At the HSE level, Rb4AlIn5 [I4mm] shows a volume of 37.8 Å³/atom. At the r²SCAN level, the (11-20) surface plane of trigonal Mg2CdZnO4 [P3m1] (d_slab = 5.0 Å) shows an ionization potential of 5.70 eV. At the GGA-PBEsol level, the (010) surface plane of orthorhombic Mn2Co3Si [Cmmm] (d_slab = 6.0 Å) shows a mean distance to the nearest neighbour of 2.359 Å, a distance between the film's outermost nuclei of 4.107 Å and a shortest distance between two atoms of 2.288 Å. According to GGA-PBEsol, tetragonal ZrPt5Zn4 [P4/mmm] has a density of states within about 0.4 eV of the Fermi level of 0.352 states/eV per atom. At the GGA-PBEsol level, cubic V3Ir [Fm-3m] shows a volume of 13.1 Å³/atom. In experiments on V3Ir (Pm-3n), the volume is 13.70 Å³/atom (diffraction). At the MACE-MPA-0 (machine-learned potential) level, the (010) surface of Ni2Si [Pmmn] (5.6 Å film) shows a surface energy of 2.15 J/m2. At the optB88-vdW level, HfS2 [R-3m] shows a volume of 22.3 Å³/atom. At the MS0 level, a neutral magnesium-site vacancy (next to 3 S and 1 Te) in rhombohedral Mg2STe [R3m] (supercell size: 64 atoms) shows a calculated widest gap near the Fermi level of 2.521 eV and a calculated gap between filled and empty levels of 0.000 eV.